{"formula": "CuAu-ordered InGaP2", "sg": "P-4m2, tetragonal", "case": "+2.4% biaxial strain in the (001) plane", "xc": "PET-OMat-S (machine-learned potential)", "elastic strain energy [meV atom⁻¹]": 8.127, "mean in-plane stress (negative in compression) [GPa]": 2.239}
{"formula": "Pd6SnGeSi", "sg": "P-6", "xc": "DFT-PBE", "computed bandgap energy [eV]": 0.00}
{"formula": "Y5InN6", "sg": "C2/m", "xc": "DFT (LDA)", "remark": "doubtful: it includes the strain energy of another functional's geometry", "heat of formation [eV per atom]": -1.80}
{"formula": "Ge2SSe", "case": "2D sheet, +1% biaxial strain in its plane", "xc": "HSE06@PBE", "computed minimum direct band gap [eV]": 1.606}
{"formula": "Al6Zr3Hf3C10", "sg": "P-3m1, trigonal", "case": "-3% uniaxial strain along [0001]", "xc": "DFT-PBE", "D(E) averaged from about 0.4 eV below to about 0.4 eV above EF [states/eV per atom]": 0.093}
{"formula": "B2 MgSc", "xc": "DFT (LDA)", "computed bandgap energy [eV]": 0.00}
{"formula": "CrPb", "sg": "P63/mmc", "case": "on the lattice of CrSb", "xc": "DFT-PBE", "remark": "doubtful", "total magnetic moment per atom [μB per atom]": 1.39}
{"formula": "ZrHfO4", "sg": "I4_1/a, tetragonal", "xc": "vdW-DF-cx", "computed minimum direct band gap [eV]": 4.198}
{"formula": "Bi3Te2Se", "sg": "P3m1, trigonal", "case": "-0.8% biaxial strain in the (0001) plane", "xc": "PBE+D3(BJ)", "average volume per atom [Å3/atom]": 31.8}
{"formula": "InB2N2P", "sg": "P3m1, trigonal", "xc": "DFT-r2SCAN", "average volume per atom [Å3/atom]": 11.1}
{"formula": "L12 AuAg3", "sg": "Pm-3m, cubic", "case": "on the lattice of Ag3In", "xc": "SevenNet-l3i5 (machine-learned potential)", "Voigt–Reuss–Hill shear modulus [GPa]": 14.50, "isotropic Young's modulus in the Voigt–Reuss–Hill (VRH) scheme [GPa]": 40.90, "C11 [GPa]": 90.99, "C12 [GPa]": 68.39, "C44 [GPa]": 17.14, "isotropic Poisson ratio (VRH)": 0.410}
{"formula": "PbO", "case": "sheet, +1% biaxial strain in its plane", "xc": "DFT (LDA)", "ionization potential [eV]": 4.99}
{"formula": "AlN", "sg": "Fm-3m, cubic", "xc": "GW (G0W0 from PBE)", "computed minimum direct band gap [eV]": 7.045, "lab value": "AlN (F-43m): smallest direct gap 5.93 eV (film, spectroscopic ellipsometry)"}
{"formula": "VSn2S6", "case": "sheet, +1% biaxial strain in its plane", "xc": "WC", "remark": "doubtful", "D(E) averaged from about 0.2 eV below to about 0.2 eV above EF [states/eV per atom]": 0.420}
{"formula": "AlGa3O6", "sg": "R3, rhombohedral", "case": "+1.5% biaxial strain in the (0001) plane", "xc": "DFT (LDA)", "harmonic average of the effective mass of holes over crystal directions [m_0]": 1.662}
{"formula": "4H-GeC", "sg": "P63mc", "case": "+2% biaxial strain in the (0001) plane", "xc": "GFN1-xTB (tight binding)", "harmonic average of the effective mass of holes over crystal directions [m_0]": 0.486, "elastic strain energy [meV atom⁻¹]": 11.39, "mean in-plane stress (negative in compression) [GPa]": 7.076}